Calculated properties

PBE predicts that rhombohedral Ti2CrMnO6 (R3) (remark: not the ground state) has a largest spin moment on one atom of 4.134 μB.
PBE gives tetragonal Sn2PbBaO6 (P4/mmm) (ε_biax = +0.8% in the (001) plane) a strain normal to the (001) plane of -0.502 %.
PET-MAD-S 1.6 (machine-learned potential) predicts that NbTiGa6 (C2/m) has a shear modulus (Hill average) of 73.06 GPa and a Young's modulus (Hill average) of 176.1 GPa.
Stillinger-Weber (force field) predicts that hexagonal Zn2CdS3 (P6_3mc) has a shear modulus (Hill average) of 34.36 GPa, a Young's modulus (Hill average) of 90.42 GPa, an elastic constant C11 of 136.1 GPa, an elastic constant C12 of 56.92 GPa, an elastic constant C13 of 54.72 GPa and an elastic constant C33 of 132.0 GPa.
PBEsol predicts that trigonal ScCuCs2Cl6 (P-3m1) has a lattice constant a of 7.211 Å, a lattice constant c of 5.937 Å, a density of 3.646 g/cm³ and a mean distance to the nearest neighbour of 2.705 Å.
PBE gives trigonal AlGa3N3As (P3m1) an energy of formation of -0.27 eV per atom.
PET-OMat-S (machine-learned potential) gives orthorhombic ordered TaAs0.5P0.5 (Imm2) a volume of 16.7 Å³ per atom.
LAK predicts that cubic perovskite lanthanum aluminium oxide has a volume of 11.1 Å³ per atom. In experiments on it, the volume is 11.11 Å³/atom (diffraction).